Q: What does SevenNet-0 (machine-learned potential) give for the Fe5 Ir1(100) surface in #65 (8.1 Å thick film)?
A: The surface energy is 1.84 J/m2.

Q: What does TASK give for the (010) surface of Ca2VO4 in Pbam (9.2 Å film)?
A: The magnetic moment per atom is 0.14 μB/atom.

Task: estimate the r²SCAN+rVV10 result for O substituting for N (site 1 of 6) in Sn2GeSi3N8 in Cm (1 in 16) (remark: doubtful: it includes the strain energy of another functional's geometry).
Answer: ΔE_sub -1.47 eV

Task: estimate the rVV10 result for I6 In2 Zr1 in #148 (remark: without LO-TO splitting).
Answer: highest phonon wavenumber at q = 0 (without LO–TO splitting) 165 1/cm

Task: estimate the BEEF-vdW result for a (110) film of VFe2Pt3 (about 8 Å thick ({110} on the underlying tetragonal axes), with Os for the outermost Fe).
Answer: electronic DOS in a window of about ±0.2 eV centered on the Fermi energy 1.258 states/eV per atom, spin polarization around the Fermi energy 2.87 % and highest spin moment of any atom 2.690 μ_B

Task: estimate the LC-ωPBE result for BeZn2Hg2Te5 in Pm (remark: doubtful: it includes the strain energy of another functional's geometry).
Answer: excess enthalpy over a mechanical mixture of R3m BeZn4Te5 and R3m BeHg4Te5 2.381 meV/atom

Q: What does HSE06 give for the (110) surface of LaYAgZn in F-43m (15.5 Å film)?
A: The calculated band gap is 0.00 eV.

Q: What does PBEsol give for CdF2 in P42/mnm?
A: The calculated Eg (direct) is 2.778 eV.
As measured, CdF2 (Fm-3m) has a smallest direct gap of 8.4 eV.

Q: What does r2SCAN give for Fe substituting for Co in CoGa2 in Fddd (1 in 12)?
A: The cell length a is 4.759 angstrom, the lattice constant b is 8.748 angstrom, the c-axis length is 16.26 angstrom, the mean dopant-site bond length (CN = 10) is 2.508 angstrom and the relative change in volume per atom is 0.459 %.

Task: estimate the r2SCAN result for the Pb_{In} defect (site 4 of 4) in Ag1 Au1 In1 in #156 (substitution level 1/16).
Answer: electronic DOS in a window of about ±0.4 eV centered on the Fermi energy 0.277 states/eV per atom

Q: What does v2-sregTM give for Mo1 Nb2 Ta3 in #65?
A: The electronic DOS in a window of about ±0.4 eV centered on the Fermi energy is 1.174 states/eV per atom.

Q: What does HISS give for the neutral Ru_{i} defect in Co1 Ge2 Ru1 Sr1 in #119 (periodic cell with 25 atoms)?
A: The electronic DOS in a window of about ±0.4 eV centered on the Fermi energy is 0.358 states/eV per atom.

Task: estimate the MACE-MPA-0 (machine-learned potential) result for Fe1 Sc1 Si1 in #139.
Answer: volume 15.5 A^3/atom

Q: What does PBEsol give for the Mg1 Sc1 Y1(100) surface in #129 (8.4 Å thick film)?
A: The calculated band gap is 0.00 eV.

Task: estimate the HSE06 result for the In2 Mg1 P2(10-10) surface in #194 (6.8 Å thick film).
Answer: electronic DOS in a window of about ±0.2 eV centered on the Fermi energy 0.631 states/eV per atom

Task: estimate the LDA result for a sheet of NiI3 in R-3 (1 layer).
Answer: calculated band gap 0.00 eV

Task: estimate the HSE06 result for Ca1 La2 P1 in #166.
Answer: electronic DOS in a window of about ±0.2 eV centered on the Fermi energy 1.163 states/eV per atom and mean carrier speed at the Fermi energy 2.185 10⁵ m/s

Q: What does PET-OMat-S (machine-learned potential) give for Ni4 Pt5 in #12?
A: The volume is 13.6 A^3/atom.

Task: estimate the mBEEF result for Pd1 Rh1 Y2 in #225.
Answer: electronic DOS in a window of about ±0.2 eV centered on the Fermi energy 0.483 states/eV per atom and mean carrier speed at the Fermi energy 7.042 10⁵ m/s

Q: What does HSE06 give for the Pb_{Ti} defect (site 1 of 4) in C2 N3 Ti4 V1 in #160 (substitution level 1/16)?
A: The ΔE_sub is 9.90 eV.

Task: estimate the rMS-RPBEl result for Ba1 La1 Pd2 Sb2 in #164 (remark: doubtful).
Answer: electronic DOS in a window of about ±0.4 eV centered on the Fermi energy 0.446 states/eV per atom

Q: What does r2SCAN give for the Mo1 Ru2(0001) surface in #194 (6.5 Å thick film)?
A: The average nearest-neighbour interatomic distance is 2.607 angstrom, the z_max − z_min of the slab's atomic positions is 4.144 angstrom and the separation of the closest pair of atoms is 2.607 angstrom.

Task: estimate the HISS result for S3 Se3 Sn4 Te2 in #6.
Answer: electronic DOS in a window of about ±0.4 eV centered on the Fermi energy 0.118 states/eV per atom

Q: What does PBEsol give for SrSbO3 in R3?
A: The average electron effective mass is 1.12 m_e.